{"formula": "WNbO4", "sg": "P-6m2", "case": "-2% biaxial strain in the (0001) plane", "xc": "PBE+D3(BJ)", "unit-cell parameter a [Å]": 2.834, "unit-cell edge length c [Å]": 9.940, "density [g/cm3]": 8.182, "average nearest-neighbour interatomic distance [Å]": 2.041, "shortest center-to-vertex distance in the W coordination polyhedron [Å]": 2.044, "longest W–neighbour distance in the first coordination sphere [Å]": 2.044}
{"formula": "PbGeO3", "sg": "Cm", "xc": "LDA", "unit-cell parameter a [Å]": 13.62, "b lattice parameter [Å]": 2.962, "unit-cell edge length c [Å]": 7.236, "density [g/cm3]": 7.609, "average nearest-neighbour interatomic distance [Å]": 1.909, "lattice parameter β (conventional cell) [°]": 101.4, "measured": "PbGeO3 (phase not stated): density = 6.54 g/cm³ (single crystal)"}
{"formula": "InI", "sg": "Cmcm, no. 63", "xc": "r²SCAN", "unit-cell parameter a [Å]": 4.881, "b lattice parameter [Å]": 12.89, "unit-cell edge length c [Å]": 4.818, "density [g/cm3]": 5.298, "average nearest-neighbour interatomic distance [Å]": 3.222, "shortest In nearest-neighbor distance [Å]": 3.222, "measured": "a = 4.763, b = 12.781, c = 4.909 Å (diffraction, on the paper's own axes), density = 5.32 g/cm³ (orthorhombic, 298 K)"}
{"formula": "Mo4IrPt2Ag", "sg": "Pmm2, no. 25", "case": "biaxial ε∥ = +1.5%, (001) plane", "xc": "r²SCAN", "unit-cell parameter a [Å]": 2.784, "b lattice parameter [Å]": 4.557, "unit-cell edge length c [Å]": 9.816, "density [g/cm3]": 14.32, "average nearest-neighbour interatomic distance [Å]": 2.764, "shortest center-to-vertex distance in the Ir coordination polyhedron [Å]": 2.742}
{"formula": "ordered CuIn0.25Ga0.75O2", "sg": "P-3m1, no. 164", "case": "biaxial ε∥ = +3%, (0001) plane", "xc": "GGA-PBE", "unit-cell parameter a [Å]": 3.196, "unit-cell edge length c [Å]": 22.95, "density [g/cm3]": 5.774, "average nearest-neighbour interatomic distance [Å]": 1.922, "shortest center-to-vertex distance in the Cu coordination polyhedron [Å]": 1.860, "longest Cu–neighbour distance in the first coordination sphere [Å]": 1.862}
{"formula": "ordered Cu2Sn0.5Si0.5O4", "sg": "P2/m, no. 10", "case": "biaxial ε∥ = -1.5%, (001) plane", "xc": "GGA-PBE", "unit-cell parameter a [Å]": 5.103, "b lattice parameter [Å]": 2.890, "unit-cell edge length c [Å]": 10.01, "density [g/cm3]": 5.978, "average nearest-neighbour interatomic distance [Å]": 1.906, "shortest center-to-vertex distance in the Sn coordination polyhedron [Å]": 2.035}
{"formula": "CuZnAs", "sg": "F-43m, no. 216", "xc": "GGA-PBEsol", "unit-cell parameter a [Å]": 5.814, "density [g/cm3]": 6.888, "average nearest-neighbour interatomic distance [Å]": 2.518, "shortest center-to-vertex distance in the As coordination polyhedron [Å]": 2.518, "longest As–neighbour distance in the first coordination sphere [Å]": 2.518, "measured": "a = 5.87 Å (C1)"}
{"formula": "ordered TiTa0.5Nb0.5W2", "sg": "P2/m, no. 10", "case": "[100] axis strained uniaxially by -0.75%", "xc": "GGA-PBEsol", "unit-cell parameter a [Å]": 2.749, "b lattice parameter [Å]": 8.996, "unit-cell edge length c [Å]": 5.266, "density [g/cm3]": 14.29, "average nearest-neighbour interatomic distance [Å]": 2.733, "shortest center-to-vertex distance in the Ti coordination polyhedron [Å]": 2.746}
{"formula": "MgSnN2", "sg": "P3m1, no. 156", "case": "12 GPa", "xc": "GGA-PBEsol", "unit-cell parameter a [Å]": 3.338, "unit-cell edge length c [Å]": 5.362, "density [g/cm3]": 5.489, "average nearest-neighbour interatomic distance [Å]": 1.999, "shortest center-to-vertex distance in the Mg coordination polyhedron [Å]": 2.004, "longest Mg–neighbour distance in the first coordination sphere [Å]": 2.054}
{"formula": "ordered Cd0.875Zn0.125S0.5Te0.5", "sg": "R3m, no. 160", "case": "[0001] axis strained uniaxially by +1%", "xc": "GGA-PBEsol", "unit-cell parameter a [Å]": 4.293, "unit-cell edge length c [Å]": 86.11, "density [g/cm3]": 5.404, "average nearest-neighbour interatomic distance [Å]": 2.594, "shortest center-to-vertex distance in the Zn coordination polyhedron [Å]": 2.319, "longest Zn–neighbour distance in the first coordination sphere [Å]": 2.542}
{"formula": "ordered ZrGe0.5Si0.5O4", "sg": "I-4, no. 82", "xc": "GGA-PBE", "unit-cell parameter a [Å]": 4.844, "unit-cell edge length c [Å]": 10.66, "density [g/cm3]": 5.459, "average nearest-neighbour interatomic distance [Å]": 1.801}
{"formula": "W2NiCuAl4", "sg": "P4/mmm, no. 123", "xc": "GGA-PBEsol", "unit-cell parameter a [Å]": 3.806, "unit-cell edge length c [Å]": 7.645, "density [g/cm3]": 8.963, "average nearest-neighbour interatomic distance [Å]": 2.681, "shortest center-to-vertex distance in the Ni coordination polyhedron [Å]": 2.677, "longest Ni–neighbour distance in the first coordination sphere [Å]": 2.692}
{"formula": "PbSi4C2Ge3", "sg": "R3m, no. 160", "case": "biaxial ε∥ = +2.4%, (0001) plane", "xc": "rev-vdW-DF2", "unit-cell parameter a [Å]": 3.387, "unit-cell edge length c [Å]": 55.17, "density [g/cm3]": 5.104, "average nearest-neighbour interatomic distance [Å]": 2.182, "shortest center-to-vertex distance in the Pb coordination polyhedron [Å]": 2.548, "longest Pb–neighbour distance in the first coordination sphere [Å]": 2.548}
{"formula": "Y3Sc4N7", "sg": "C2/m", "case": "-3.6% biaxial strain in the (001) plane", "xc": "GGA-PBE", "unit-cell parameter a [Å]": 10.62, "b lattice parameter [Å]": 3.195, "unit-cell edge length c [Å]": 10.17, "density [g/cm3]": 5.269, "average nearest-neighbour interatomic distance [Å]": 2.242, "shortest center-to-vertex distance in the Y coordination polyhedron [Å]": 2.326}
{"formula": "Rb2Ni2Ta4O13", "sg": "C2/m, no. 12", "xc": "PBE+U", "unit-cell parameter a [Å]": 16.25, "b lattice parameter [Å]": 3.956, "unit-cell edge length c [Å]": 9.548, "lattice parameter β (conventional cell) [°]": 100.2}
{"formula": "Hf2WMoN4", "sg": "C2/m", "case": "-1.2% uniaxial strain along [010]", "xc": "r²SCAN", "unit-cell parameter a [Å]": 12.69, "b lattice parameter [Å]": 2.907, "unit-cell edge length c [Å]": 5.117, "density [g/cm3]": 13.31, "average nearest-neighbour interatomic distance [Å]": 2.213, "shortest center-to-vertex distance in the N coordination polyhedron [Å]": 2.198}
{"formula": "CaCuP", "sg": "P63/mmc", "case": "-0.5% biaxial strain in the (0001) plane", "xc": "r²SCAN", "unit-cell parameter a [Å]": 3.994, "unit-cell edge length c [Å]": 7.930, "density [g/cm3]": 4.080, "average nearest-neighbour interatomic distance [Å]": 2.551, "shortest center-to-vertex distance in the Ca coordination polyhedron [Å]": 3.041, "longest Ca–neighbour distance in the first coordination sphere [Å]": 3.041, "measured": "unstrained CaCuP (P63/mmc): a = 4.055 Å (X-ray diffraction)"}
{"formula": "SrPbTi2O6", "sg": "Fm-3m, no. 225", "xc": "GGA-PBE", "unit-cell parameter a [Å]": 7.912, "density [g/cm3]": 6.525, "average nearest-neighbour interatomic distance [Å]": 2.142}
{"formula": "MgZnAl4O8", "sg": "F-43m", "xc": "GGA-PBEsol", "unit-cell parameter a [Å]": 8.105, "density [g/cm3]": 4.062, "average nearest-neighbour interatomic distance [Å]": 1.924}
{"formula": "tetragonal TiRh", "case": "biaxial ε∥ = +2.4%, (001) plane", "xc": "r²SCAN", "unit-cell parameter a [Å]": 3.012, "unit-cell edge length c [Å]": 3.287, "density [g/cm3]": 8.397, "average nearest-neighbour interatomic distance [Å]": 2.690, "shortest center-to-vertex distance in the Rh coordination polyhedron [Å]": 2.690, "longest Rh–neighbour distance in the first coordination sphere [Å]": 3.012, "measured": "unstrained TiRh (CuAu type, P4/mmm): a = 4.173 Å; unstrained TiRh (phase not stated): density = 8.31 g/cm³"}
{"formula": "InGaAsSb", "sg": "Pmm2", "case": "+1.2% uniaxial strain along [100]", "xc": "GGA-PBE", "unit-cell parameter a [Å]": 4.413, "b lattice parameter [Å]": 4.395, "unit-cell edge length c [Å]": 6.193, "density [g/cm3]": 5.271, "average nearest-neighbour interatomic distance [Å]": 2.634, "shortest center-to-vertex distance in the Sb coordination polyhedron [Å]": 2.680}
{"formula": "Pt2PdNiSi4", "sg": "Pm", "case": "+2% biaxial strain in the (001) plane", "xc": "GGA-PBEsol", "unit-cell parameter a [Å]": 5.550, "b lattice parameter [Å]": 3.579, "unit-cell edge length c [Å]": 5.773, "density [g/cm3]": 9.668, "average nearest-neighbour interatomic distance [Å]": 2.377, "shortest center-to-vertex distance in the Si coordination polyhedron [Å]": 2.342}
{"formula": "Si7C", "sg": "P-43m, no. 215", "xc": "r²SCAN", "unit-cell parameter a [Å]": 5.169, "density [g/cm3]": 2.508, "average nearest-neighbour interatomic distance [Å]": 2.130}
{"formula": "VSnTe4", "sg": "P3m1", "case": "spins ferromagnetic", "xc": "PBE+D3(BJ)", "unit-cell parameter a [Å]": 3.940, "unit-cell edge length c [Å]": 12.35, "density [g/cm3]": 6.804, "average nearest-neighbour interatomic distance [Å]": 2.832}
{"formula": "ordered WSe0.5Te1.5", "sg": "P3m1, no. 156", "case": "1.5 GPa", "xc": "PBE+D3(BJ)", "unit-cell parameter a [Å]": 3.421, "unit-cell edge length c [Å]": 13.30, "density [g/cm3]": 10.22, "average nearest-neighbour interatomic distance [Å]": 2.657, "shortest center-to-vertex distance in the W coordination polyhedron [Å]": 2.551, "longest W–neighbour distance in the first coordination sphere [Å]": 2.717}
{"formula": "ordered W0.5Mo0.5Se2", "sg": "P-6m2, no. 187", "case": "biaxial ε∥ = +0.8%, (0001) plane", "xc": "rev-vdW-DF2", "unit-cell parameter a [Å]": 3.329, "unit-cell edge length c [Å]": 13.01, "density [g/cm3]": 7.922, "average nearest-neighbour interatomic distance [Å]": 2.548, "shortest center-to-vertex distance in the Se coordination polyhedron [Å]": 2.545, "longest Se–neighbour distance in the first coordination sphere [Å]": 2.551}
{"formula": "LaBiAl2O6", "sg": "R32, no. 155", "case": "8 GPa", "xc": "GGA-PBE", "unit-cell parameter a [Å]": 5.340, "unit-cell edge length c [Å]": 12.96, "density [g/cm3]": 7.749, "average nearest-neighbour interatomic distance [Å]": 2.002, "⟨dNN⟩ (Bi site, 3-fold coordination) [Å]": 2.404}
{"formula": "SiO2", "sg": "I4/mmm, no. 139", "xc": "GGA-PBE", "unit-cell parameter a [Å]": 9.058, "unit-cell edge length c [Å]": 5.303, "density [g/cm3]": 1.835, "average nearest-neighbour interatomic distance [Å]": 1.625, "shortest Si nearest-neighbor distance [Å]": 1.623, "measured": "SiO2 (amorphous, fused quartz glass): density = 2.2 g/cm³ (293 K)"}
{"formula": "Co2InBi", "sg": "P21, no. 4", "case": "4 GPa", "xc": "GGA-PBE", "unit-cell parameter a [Å]": 5.076, "b lattice parameter [Å]": 5.065, "unit-cell edge length c [Å]": 5.123, "density [g/cm3]": 11.15, "average nearest-neighbour interatomic distance [Å]": 2.602, "⟨dNN⟩ (Bi site, 13-fold coordination) [Å]": 2.935}
{"formula": "SrNi2AuIn3", "sg": "Pmmn, no. 59", "xc": "GGA-PBE", "unit-cell parameter a [Å]": 4.153, "b lattice parameter [Å]": 8.090, "unit-cell edge length c [Å]": 8.936}
{"formula": "Ba2BiTaO6", "sg": "R-3, no. 148", "xc": "GGA-PBE", "unit-cell parameter a [Å]": 6.154, "unit-cell edge length c [Å]": 14.87, "density [g/cm3]": 7.771, "average nearest-neighbour interatomic distance [Å]": 2.198, "shortest Bi nearest-neighbor distance [Å]": 2.367}
{"formula": "CdB2HfO6", "sg": "R-3, no. 148", "case": "4.5 GPa", "xc": "GGA-PBEsol", "unit-cell parameter a [Å]": 4.878, "unit-cell edge length c [Å]": 15.29, "density [g/cm3]": 6.460, "average nearest-neighbour interatomic distance [Å]": 1.537, "shortest center-to-vertex distance in the O coordination polyhedron [Å]": 1.376, "longest O–neighbour distance in the first coordination sphere [Å]": 1.376}